revPBE predicts that SrCaTi2O6 (space group I4mm) has a calculated E_g^dir of 1.966 eV.
PBEsol predicts that LiY2Al (space group Fm-3m) has a mass per unit volume of 3.732 g/cm^3, a mean nearest-neighbour distance of 3.128 Å, a lattice parameter a of 7.223 Å and a ⟨d_NN⟩ (Y site, 8-fold coordination) of 3.128 Å.
PBE gives PbSnSeTe (space group R3m) an E_f of -0.4 eV/atom.
PBEsol predicts that BaPbHfZrO6 (space group Pmmm) has an E_f of -3.0 eV/atom.
HSE03 predicts that a nanosheet of MoTiSe4 has a calculated band gap of 0.0 eV.
RPBE gives Ba3GeS4 (space group Pm-3m) a calculated E_g^dir of 1.378 eV.
r2SCAN gives MnSiN2 (space group Pna21) (ferromagnetic) a lattice parameter a of 5.287 Å, a b of 6.516 Å, a lattice parameter c of 5.083 Å, a mass per unit volume of 4.212 g/cm^3 and a mean nearest-neighbour distance of 1.838 Å. As measured, MnSiN2 (Pna21) has a = 5.248, b = 6.511, c = 5.07 Å (diffraction, on the paper's own axes). As measured, MnSiN2 (β-NaFeO2 type, Pna21) has a density of 4.22 g/cm³ (directly measured, not X-ray).
PBEsol predicts that MnFe2Si (space group Fm-3m) ([111] axis strained uniaxially by +1.2%) has a lattice parameter a of 5.533 Å, a mass per unit volume of 7.636 g/cm^3, a mean nearest-neighbour distance of 2.387 Å, a shortest center-to-vertex distance in the Mn coordination polyhedron of 2.390 Å, a longest Mn bond length in the first coordination shell of 2.415 Å and an average strain perpendicular to the loading direction of -0.258 %. In experiments on unstrained MnFe2Si (L21, Fm-3m), a = 5.663 Å (298 K).
rev-vdW-DF2 gives CuSnS2 (space group P4mm) an E_f of -0.3 eV/atom.
r2SCAN gives orthorhombic Ba2LaCu3O7 (+3% biaxial (001) strain at constant perpendicular cell length) (remark: doubtful) an electronic DOS in a window of about ±0.4 eV centered on the Fermi energy of 0.347 states/eV per atom and a strain energy per atom of 22.56 meV/atom.
rev-vdW-DF2 gives SnMo3Se8 (space group Imm2) a mean atomic volume of 23 A^3/atom.
MACE-MPA-0 (machine-learned potential) predicts that RbYOTe (space group Pmm2) has a shear modulus (VRH average) of 4.38 GPa and an E_Hill of 12.44 GPa.
AM05 gives InAl5As2Sb4 (space group P3m1) (remark: doubtful: it includes the strain energy of another functional's geometry) an E_f of -0.2 eV/atom.
PBE predicts that W3Mo (space group P2/m) (+0.75% uniaxial strain along [100]) has a calculated band gap of 0.0 eV.
MACE-MPA-0 (machine-learned potential) predicts that Hf5CO4 (space group R-3m) has a shear modulus (VRH average) of 87.33 GPa, an E_Hill of 234.9 GPa, a stiffness matrix element C11 of 390.7 GPa, a stiffness matrix element C12 of 205.1 GPa, a stiffness matrix element C13 of 194.6 GPa and a stiffness matrix element C33 of 317.0 GPa.
PBEsol gives Pb2SbNbTe6 (space group P-3m1) an electronic DOS in a window of about ±0.2 eV centered on the Fermi energy of 0.630 states/eV per atom.